First-principles data

At the HSEsol level, pyrite-type nickel disulfide shows a calculated energy band gap of 2.01 eV. In the lab, NiS2 (Pa-3) shows a band gap of 0.27 eV (vaesite, 300 K, approximate value).
At the PBE+D3 level, Tl2O (R-3m) shows a V/N of 23.2 Å³/atom. Measurements on it find a volume of 22.51 Å³/atom (diffraction).
At the vdW-DF2 level, B2 YRh shows a spin magnetic moment of Rh of 0.00 μ_B.
According to DFT-HSE06, BeTe (F-43m) has an elastic stiffness c33 of 104 GPa, an elastic stiffness c44 of 53.2 GPa and an elastic stiffness c66 of 53.2 GPa.
According to BLYP, ZrSiS (P4/nmm) has a compression modulus of 105 GPa. As measured, ZrSiS (P4/nmm) has a bulk modulus of 141 GPa (tetragonal PbFCl-type, high-pressure synchrotron XRD).
According to RPBE, AlTi4N3 (P63/mmc) has an orientation-averaged shear modulus G of 145 GPa, an isotropic Young's modulus of 345 GPa, an aggregate Poisson's ratio of 0.193, an elastic stiffness c11 of 387 GPa, an elastic stiffness c12 of 94.1 GPa and an elastic stiffness c13 of 95.0 GPa. In the lab, it shows a shear modulus of 127 GPa (polycrystal, under 1 vol% TiN), a Young's modulus of 310 GPa and a Poisson's ratio of 0.22 (polycrystal, 295 K, ultrasonic pulse-echo).
According to r2SCANh, cubic CaTiO3 (Pm-3m) has an a of 3.842 angstrom. In experiments on it, a = 3.85 Å (cubic perovskite, pseudocubic).
At the G0W0 from PBE level, Pb₃O₄ (lead(II,IV) oxide) (P4₂/mbc) (geometry: r2SCAN) shows a calculated energy band gap of 2.28 eV. As measured, Pb3O4 (P42/mbc) has a band gap of 2.1 eV (powder, optical).
According to r2SCANh, beta-potassium chromate has a formation energy per atom of -2.05 eV per atom. In experiments on it, the formation enthalpy is -1403.7 kJ/mol (298 K).
According to rev-vdW-DF2, blue gold (AuIn₂) has a V/N of 24.4 Å³/atom. Experimentally, AuIn2 (Fm-3m) has a volume of 22.91 Å³/atom (diffraction).
According to AM05, WB₄ (tungsten tetraboride) (P6₃/mmc) has a V/N of 8.1 Å³/atom.
At the r2SCAN+rVV10 level, NaBrO₃ (sodium bromate) (P2₁3) shows a longitudinal elastic wave velocity of 4.30 km/s, a transverse sound velocity of 2.42 km/s and a TD of 329 K. In experiments on it, the longitudinal speed of sound is 3.954 km/s (cubic, single crystal, 298 K, Hill average of single-crystal constants, adiabatic, ultrasonic pulse), the transverse speed of sound is 2.236 km/s (cubic, single crystal, 300 K, Hill average of single-crystal constants, adiabatic, ultrasonic pulse) and the Debye temperature is 217 K (from elastic constants, BrO3 counted as one unit).